First-principles data

According to LDA, the (11-20) surface of InAl2N3 (space group P3m1) (4.9 Å film) has an ionization potential (IP) of 5.20 eV.

According to PBE, a (001) film of Mg2ZnO3 (about 9 Å thick ({110} on the underlying cubic axes), with Ca for the outermost Mg) has an ionization potential (IP) of 2.88 eV.

Measurements on Sb2Se3 (orthorhombic, Pbnm setting, Pnma) find an ionisation energy of 5.13 eV ((100) face, XPS valence band edge and secondary electron cut-off). According to HSE06@PBE, a sheet of Sb2Se3 (space group Pnma) (1 layer) has an ionization potential (IP) of 5.48 eV.

Experiment gives SiO2 (amorphous) an ionisation energy of 9.4 eV. At the AM05 level, the (001) surface plane of moganite (SiO2) (space group C2/c, no. 15) (3.4-Å-thick slab) shows an ionization potential (IP) of 8.42 eV.

At the HSE06@PBE level, WZnO4 (001) (space group P2/c, no. 13) (7.5-Å-thick slab) shows an ionization potential (IP) of 8.82 eV.

According to PBE, AlGa2Sb3 (100) (space group Imm2, no. 44) (6.6-Å-thick slab) has an ionization potential (IP) of 4.69 eV.

According to PBE, Hg3CdMgS5 (100) (space group Imm2, no. 44) (4.1-Å-thick slab) has an ionization potential (IP) of 5.75 eV.

According to r2SCAN, AlInN2 (11-20) (space group P3m1, no. 156) (6.6-Å-thick slab) has an ionization potential (IP) of 5.45 eV.

At the PBE0@PBE level, ilmenite SnCdO3 (11-20) (5.5-Å-thick slab) shows an ionization potential (IP) of 8.27 eV.

According to PBE, the (110) surface of MgZnO2 (space group P4/mmm) (8.6 Å film) has an ionization potential (IP) of 4.61 eV.

When the (10-10) surface of ZnO (P63mc) is measured, the ionisation energy is 8 eV ((10-10) face). According to PBEsol, B4 ZnO (10-10) (8.5-Å-thick slab) has an ionization potential (IP) of 5.89 eV.

According to rSCAN, a 2D form of black As (thickness of 2 layers) has an ionization potential (IP) of 4.39 eV.